First-principles data

Formula	Space group	System	Method	Remark	Result	observed
Hf2Zr2WC5	R3m	Mo substituting for Hf (site 2 of 2), 1 in 6	r2SCAN meta-GGA	-	lattice constant a 3.238 angstrom; c-axis length 39.77 angstrom; mean dopant-site bond length (CN = 6) 2.255 angstrom; volumetric strain based on volume per atom -1.341 %	-
4H-BaRuO3	P63/mmc	Bi substituting for Ru, 1 in 8	r2SCAN meta-GGA	-	substitution energy 1.32 eV	-
Ba2MgB2O6	R-3m	Si substituting for B, 25% Si	r2SCAN meta-GGA	-	total spin magnetic moment of the cell 1 μ_B; largest atomic spin magnetic moment 0.179 μ_B	-
KFeCl4	P21/c	-	r2SCAN meta-GGA	-	cell volume per atom 29.4 Å³ per atom	KFeCl4 (P21): volume = 29.37 Å³/atom (293 K, diffraction)
CaRhGa3	I4mm	(100) surface, 12.6 Å film	optB88-vdW	doubtful: the cell's symmetry or starting geometry may have kept it from a lower structure	electronic DOS in a window of about ±0.2 eV centered on the Fermi energy 0.545 states/eV per atom	-
ordered Sn0.25Si1.75C	Cm	-	PET-OMat-S (machine-learned potential)	-	cell volume per atom 13.9 Å³ per atom	-
YAg2Al	Fm-3m	(110) surface, 11.9 Å film	r2SCAN meta-GGA	-	γ_surf 1.19 J m⁻²	-
Nowotny–Juza LiZnAs	-	(110) surface, 4.2 Å film	r2SCAN+D3(BJ)	-	calculated minimum direct band gap 1.735 eV	bulk LiZnAs (F-43m): band gap = 1.5 eV (direct)
BaPt4Al6	P-6m2	point defect Al_Pt[0] (9-fold site), 33-atom cell	r2SCAN meta-GGA	-	mean radial displacement of the defect's first coordination shell (positive outward) 0.080 angstrom; maximum atomic displacement in the host lattice 0.093 angstrom	-
Sc15SnO24	C2	-	MS2	-	largest atomic spin magnetic moment 0.372 μ_B	-
YAgW2O8	C2/m	neutral Ag-on-W antisite (4-fold site), 24-atom cell	r2SCAN meta-GGA	-	total spin magnetic moment of the cell 1 μ_B; largest atomic spin magnetic moment 0.214 μ_B	-
SrMgZn2	R-3m	(11-20) surface, 4.6 Å film	r2SCAN meta-GGA	-	electron work function 3.36 eV	-
TiS	P63/mmc	point defect Sc_Ti, 1 in 18	PET-OMat-S (machine-learned potential)	-	substitution energy -0.48 eV	-
Fe6ZrGe4	R-3m	(0001) surface, 6.6 Å film	DFT-LDA	not the ground state	magnetic moment per atom 1.42 Bohr magnetons per atom	-
TiZn	P4/mmm	-	GGA-PBEsol	-	electronic DOS in a window of about ±0.2 eV centered on the Fermi energy 1.058 states/eV per atom; average band velocity magnitude at EF 3.199 10⁵ m/s	-
Pd5ZnP	P4/mmm	As substituting for P, 1 in 4	vdW-DF2	doubtful: it includes the strain energy of another functional's geometry	substitution energy 0.49 eV	-